B2 ScRu in Pm-3m, -3.6% uniaxial strain along [001] | GGA-PBEsol | volume: 15.7 Å³ per atom [lab value: unstrained ScRu (Pm-3m): volume = 16.43 Å³/atom (diffraction)]
Li4Mg2SiSn in Cmm2, +1% uniaxial strain along [001] | MACE-MPA-0 (machine-learned potential) | volume: 17.7 Å³ per atom
VAl3O6 in R3, -2% biaxial strain in the (0001) plane | GGA-PBE | volume: 9.0 Å³ per atom
2H-SiC | PET-OMat-S (machine-learned potential) | volume: 10.5 Å³ per atom [lab value: volume = 10.34 Å³/atom (diffraction)]
Hf2N in P4_2/mnm | GGA-PBEsol | volume: 15.0 Å³ per atom
Si2GeO6 in C222 | PBE+U | volume: 15.0 Å³ per atom
W3Ge2Si4 in Cm, +0.75% biaxial strain in the (100) plane | PET-OMat-S (machine-learned potential) | volume: 14.4 Å³ per atom
wurtzite SiGe in P63mc | optB86b-vdW | volume: 21.9 Å³ per atom